Calculated properties

CCl3F3Ge in C2/m by SevenNet-l3i5+D3(BJ) (machine-learned potential) → volume 22.0 Å³ per atom
Ga2S2Te in I41md, -3% biaxial strain in the (110) plane by SevenNet-0 (machine-learned potential) → volume 26.2 Å³ per atom
C12H16CdN2Te8 in C2/m by rVV10 → volume 16.7 Å³ per atom
Nb2Hf2S7Te in Pm by r2SCAN+D3(BJ) → volume 21.8 Å³ per atom
NbRu8 in I4/mmm by r²SCAN → volume 14.1 Å³ per atom
C8H8BrNO2 in P21 by rVV10 → volume 10.2 Å³ per atom; vs experiment: volume 10.97 Å³/atom (296 K, diffraction)
GaAl3N2P2 in P3m1 by r²SCAN → volume 15.3 Å³ per atom
Mo2GaC MAX phase in P63/mmc by PET-MAD-S 1.6 (machine-learned potential) → volume 13.3 Å³ per atom
K2NiF4-type Ca2GeO4 in I4/mmm, -1.5% biaxial strain in the (001) plane by PET-OMat-S (machine-learned potential) → volume 11.9 Å³ per atom; vs experiment: unstrained Ca2GeO4 (Pnma): volume 14.46 Å³/atom (295 K, diffraction)
MgCdZn4O6 in P3, -3% biaxial strain in the (0001) plane by HSE → volume 12.2 Å³ per atom
Ba2CoPtN in P4/mmm, at 6 GPa by MACE-MPA-0 (machine-learned potential) → volume 21.2 Å³ per atom
PdAu4 in Immm by HSE → volume 17.0 Å³ per atom
Y3CuO6 in P-1 by GGA-PBEsol → volume 12.6 Å³ per atom
Ba3NiRu2Ir3As6 in F222, +1.2% biaxial strain in the (100) plane by MACE-MPA-0 (machine-learned potential) → volume 22.2 Å³ per atom
Ti2Rh2ZnCu in C2/m by r²SCAN → volume 14.6 Å³ per atom
AgAlO2 in Pna21, -0.5% biaxial strain in the (001) plane by r²SCAN → volume 12.7 Å³ per atom; vs experiment: unstrained AgAlO2 (Pna21): volume 12.73 Å³/atom (diffraction)
Co4Pt5Cu in P4/mmm by LDA → volume 12.7 Å³ per atom
NiTa2O6 in P42/mnm by MACE-MPA-0 (machine-learned potential) → volume 11.7 Å³ per atom; vs experiment: volume 11.33 Å³/atom (diffraction)
Y2TaNbO8 in P2 by GGA-PBEsol → volume 12.0 Å³ per atom
GeSc2S4 in F222 by GGA-PBEsol (remark: doubtful: it relaxed to a cell whose proportions differ from the given one's by over 8%) → volume 19.9 Å³ per atom
Pd5Ni in P-62m by EAM (force field) → volume 14.3 Å³ per atom
wurtzite CdTe, +0.8% biaxial strain in the (10-10) plane by bond-order (force field) → volume 34.4 Å³ per atom; vs experiment: unstrained CdTe (F-43m): volume 34.01 Å³/atom (diffraction)
C7H7BrO4 in P-1 by r2SCAN+D3(BJ) → volume 10.4 Å³ per atom
Mg3Ag2P2S in P4/mmm by GGA-PBEsol → volume 17.6 Å³ per atom
MnNi5Ga4 in P4/mmm, at 5 GPa by SevenNet-0 (machine-learned potential) (remark: doubtful: it relaxed to a cell whose proportions differ from the given one's by over 8%) → volume 12.1 Å³ per atom
Sc3Sn in Pm-3m by vdW-DF-cx → volume 22.1 Å³ per atom
Ca2Fe2Ga2C in C2/m by GGA-PBEsol → volume 16.6 Å³ per atom
Mg4ZnS5 in R3m, -1.5% uniaxial strain along [11-20] by r²SCAN → volume 21.8 Å³ per atom
RuIrO4 in Cmmm, +2% uniaxial strain along [010] by PET-OMat-S (machine-learned potential) → volume 10.9 Å³ per atom
Sn4Ge2Se3Te3 in P2/m by PET-MAD-S 1.6 (machine-learned potential) → volume 28.0 Å³ per atom
C10H8Cl2F2N2Pt in P-1, at 0.5 GPa by r2SCAN+D3(BJ)-ATM+SOC → volume 11.3 Å³ per atom; vs experiment: C10H8Cl2F2N2Pt (P-1) at ambient pressure: volume 11.95 Å³/atom (150 K, diffraction)
CoPt4Cu3 in P3m1 by PET-OMat-S (machine-learned potential) → volume 13.9 Å³ per atom